Simulation summary

According to PBE0@PBE, trigonal AlGa2P3 (P3m1, #156) (+1% (11-20) biaxial strain, out-of-plane dimension fixed) has a calculated minimum direct energy gap of 3.133 eV.
At the HSEsol level, a 2D sheet of HfSe2 (hafnium diselenide) (in the HfS2 lattice) shows a calculated minimum direct energy gap of 2.095 eV.
In the lab, BaZrS3 (Pnma) shows a band gap of 1.88 eV (powder, diffuse reflectance). According to PBE0@PBE, perovskite barium zirconium sulfide has a calculated minimum direct energy gap of 2.666 eV.
According to HSE06@PBE, trigonal Mg2SSe (P3m1, #156) has a calculated minimum direct energy gap of 3.677 eV.
According to PBEsol, a 2D sheet of SnO (tin monoxide) (uniaxial strain of +2% parallel to the shortest primitive vector) has a calculated minimum direct energy gap of 3.227 eV.
According to PBEsol, tetragonal Ba2O6TiZr (P4/mmm, #123) (at a pressure of 16 GPa) has a calculated minimum direct energy gap of 2.498 eV.
According to PBE0@PBE, trigonal GaIn3S2Se2 (P3m1, #156) (+3% (0001) biaxial strain, out-of-plane dimension fixed) has a calculated minimum direct energy gap of 1.048 eV.
At the r2SCAN level, monoclinic AlInS3 (Cm, #8) shows a calculated minimum direct energy gap of 2.179 eV.
In the lab, Ba2BiO6Ta (R-3) shows a band gap of 3.2 eV (film, 40 nm, optical absorption). According to PBEsol, rhombohedral Ba2BiO6Ta (R-3, #148) ((0001)-plane biaxial strain: +2%) has a calculated minimum direct energy gap of 2.498 eV.
According to HSE06, trigonal InNPSc (P3m1, #156) ((0001)-plane biaxial strain: +1.5%) has a calculated minimum direct energy gap of 1.895 eV.
At the HSE06@PBE level, tetragonal CdO4Pb3 (P4mm, #99) shows a calculated minimum direct energy gap of 2.563 eV.
According to rev-vdW-DF2, monoclinic Mo4STe7 (Cm, #8) ((001)-plane biaxial strain: +1%) has a calculated minimum direct energy gap of 0.805 eV.
According to PBEsol, tetragonal BaO6PbSn2 (P4/mmm, #123) (sheared by +3.6% between the [100] and [001] axes) has a calculated minimum direct energy gap of 1.764 eV.
At the SCAN level, cubic strontium fluoride shows a calculated minimum direct energy gap of 7.425 eV.
At the GW (G0W0 from PBE) level, orthorhombic Si2N2O (disilicon dinitride oxide) (Cmc2_1, #36) shows a calculated minimum direct energy gap of 7.084 eV.
At the HSE06 level, rhombohedral ZnSiN2 (zinc silicon nitride) (R3m, #160) shows a calculated minimum direct energy gap of 1.969 eV.
When unstrained BiOI (P4/nmm) is measured, the smallest direct gap is 1.94 eV (298 K, optical absorption). At the HSE06@PBE level, matlockite-type bismuth oxyiodide ((001)-plane biaxial strain: -0.8%) shows a calculated minimum direct energy gap of 2.672 eV.
According to HSE06@PBE, orthorhombic CdSeO3 (cadmium selenite) (Pnma, #62) (sheared by +3.38% between the [010] and [100] axes) has a calculated minimum direct energy gap of 4.727 eV.
At the B3LYP level, calomel (mercurous chloride) shows a calculated minimum direct energy gap of 4.260 eV.
According to LDA, rhombohedral Al3O6Y (R3, #146) (under uniaxial strain of -2.4% in the [0001] direction) has a calculated minimum direct energy gap of 4.968 eV.
According to PBEsol, orthorhombic GeO4Si (Pmmm, #47) has a calculated minimum direct energy gap of 3.020 eV.
In experiments on unstrained Nb2O5 (orthorhombic T-phase, Pbam), the band gap is 3.42 eV (powder, UV-vis spectroscopy). At the LDA level, monoclinic Nb2O5 (niobium pentoxide) (P2_1/m, #11) (under uniaxial strain of +1.2% in the [100] direction) shows a calculated minimum direct energy gap of 2.777 eV.
At the PBE level, Li7NbO6 (R3) (-2% biaxial strain in the (0001) plane) shows a calculated minimum direct energy gap of 4.064 eV.
In experiments on ZnSe (F-43m), the band gap is 2.7 eV (p-type). According to PBEsol, 4H-zinc selenide ((0001)-plane biaxial strain: +1.2%) has a calculated minimum direct energy gap of 1.168 eV.
According to PBEsol+U, orthorhombic MgSO4 (magnesium sulfate) (Cmcm, #63) has a calculated minimum direct energy gap of 5.394 eV.
According to PBEsol, monoclinic Pb2Se5Te (C2/c, #15) has a calculated minimum direct energy gap of 0.467 eV.
According to HSE06@PBE, monoclinic HfO8SiZr2 (C2/m, #12) (under uniaxial strain of -1% in the [100] direction) has a calculated minimum direct energy gap of 4.471 eV.
According to PBEsol, trigonal BiGa2LaO6 (P-3m1, #164) has a calculated minimum direct energy gap of 2.636 eV.
At the HSE06@PBE level, a 2D sheet of In2SSe (+4.8% uniaxial strain along the shortest lattice vector, other dimensions fixed) shows a calculated minimum direct energy gap of 1.895 eV.
According to vdW-DF-cx, cubic Br6PRb3 (Fm-3m, #225) has a calculated minimum direct energy gap of 2.530 eV.
At the GW (G0W0 from PBE) level, HfTiO4 (P-4m2) shows a calculated minimum direct energy gap of 4.000 eV.
According to GW (G0W0 from PBE), orthorhombic O6SnTi2 (C222, #21) has a calculated minimum direct energy gap of 5.510 eV.